Simulation summary

Within G0W0 from r2SCAN, bismuth telluride iodide (BiTeI) (P3m1) (geometry optimized at the r²SCAN+rVV10 level) is found to have a theoretical minimum direct energy gap of 1.89 eV. Experiment gives BiTeI (P-3m1) a band gap of 0.38 eV.
Within DFT-PBEsol, chalcopyrite zinc germanium arsenide is found to have a theoretical minimum direct energy gap of 0.16 eV. As measured, it has a band gap of 1.15 eV.
Cs2PdSe8 (I41/acd) was studied in revPBE, where its theoretical minimum direct energy gap equals 1.32 eV.
Na$_{2}$CdSnS$_{4}$ (C2) (geometry optimized at the r²SCAN+rVV10 level) was studied in HISS, where its theoretical minimum direct energy gap equals 3.46 eV.
Within SCAN, Cu2O(SO4) (C2/m) is found to have a theoretical minimum direct energy gap of 1.22 eV.
Within PBE0, matlockite-type lead bromofluoride is found to have a theoretical minimum direct energy gap of 4.25 eV.
Within HLE17, scheelite-type barium molybdate (r2SCAN-optimized structure) is found to have a theoretical minimum direct energy gap of 4.13 eV. When BaMoO4 (I41/a) is measured, the optical gap is 4.43 eV (at an unstated temperature, by optical absorption, on a single crystal).
NdFeO3 (Pnma) was studied in B3LYP (remark: 4f levels left out), where its theoretical minimum direct energy gap equals 3.53 eV. In experiments on it, the optical gap is 2.06 eV (orthorhombic).
lanthanum rhodate (LaRhO$_{3}$) (Pnma) (r2SCAN-optimized structure) was studied in evGW0, where its theoretical minimum direct energy gap equals 1.80 eV. Experiment gives it a band gap of 1.35 eV.
zinc-blende indium(III) arsenide (geometry optimized at the r²SCAN+rVV10 level) was studied in r2SCANh, where its theoretical minimum direct energy gap equals 0.55 eV. Experiment gives it a band gap of 0.36 eV.
Within LC-ωPBE, AgPd(IO$_{3}$)$_{3}$ (P$\bar{1}$) (r2SCAN-optimized structure) is found to have a theoretical minimum direct energy gap of 8.95 eV.
antimonselite (antimony triselenide) was studied in DFT-HSE06, where its theoretical minimum direct energy gap equals 1.50 eV. Experiment gives it a smallest direct gap of 1.17 eV (orthorhombic, 298 K).
Within evGW0, periclase (magnesia) (r2SCAN-optimized structure) is found to have a theoretical minimum direct energy gap of 8.43 eV. In experiments on it, the band gap is 8.0 eV (probably optical gap).
defect chalcopyrite cadmium thiogallate (I$\bar{4}$) (r2SCAN-optimized structure) was studied in r2SCANh, where its theoretical minimum direct energy gap equals 3.34 eV. As measured, CdGa2S4 (I-4) has a smallest direct gap of 3.25 eV (thiogallate, 300 K, forbidden transition, optical).
Within LAK, zinc-blende BP (F-43m) is found to have a theoretical minimum direct energy gap of 3.78 eV. In the lab, BP (F-43m) shows a smallest direct gap of 4.25 eV (film, photo- and electroreflectance).
α-NaVO3 (C2/c) was studied in rVV10, where its theoretical minimum direct energy gap equals 3.08 eV. Measurements on it find a band gap of 3.1 eV (powder, 295 K, diffuse reflectance).
CsYZnSe$_{3}$ (Cmcm) was studied in DFT-PBE, where its theoretical minimum direct energy gap equals 2.13 eV. Measurements on it find a band gap of 2.29 eV ((001) face, optical).
Within HISS, karrooite (magnesium dititanate) (Cmcm) (r2SCAN-optimized structure) is found to have a theoretical minimum direct energy gap of 5.34 eV. Measurements on it find a band gap of 3.4 eV (pseudobrookite).
Within B3LYP, VOCl (Pmmn) (remark: it relaxed far from the starting structure) is found to have a theoretical minimum direct energy gap of 3.29 eV. Measurements on VOCl (Pmmn) find an optical gap of 2.1 eV (roughly, at an unstated temperature, by optical absorption, on thin flakes).
Within DFT-HSE06, Tb4GaSbS9 (Aea2) (remark: 4f levels left out) is found to have a theoretical minimum direct energy gap of 3.17 eV. In the lab, it shows a band gap of 2.44 eV (orthorhombic).
K$_{3}$Ta$_{2}$AsS$_{11}$ (Cc) was studied in HSE06+D3, where its theoretical minimum direct energy gap equals 2.83 eV. Experiment gives it an optical gap of 2.21 eV (powder, electronic absorption spectroscopy).
BaSnS$_{2}$ (P2$_{1}$/c) (geometry optimized at the r²SCAN+rVV10 level) was studied in LC-ωPBE, where its theoretical minimum direct energy gap equals 6.87 eV. In the lab, it shows a band gap of 2.4 eV (monoclinic).
Within PBE0, Hg$_{3}$AsS$_{4}$Br (P6$_{3}$mc) is found to have a theoretical minimum direct energy gap of 3.36 eV.
Within mTASK, pyrochlore yttrium dititanate (Fd$\bar{3}$m) (r2SCAN-optimized structure) is found to have a theoretical minimum direct energy gap of 3.87 eV.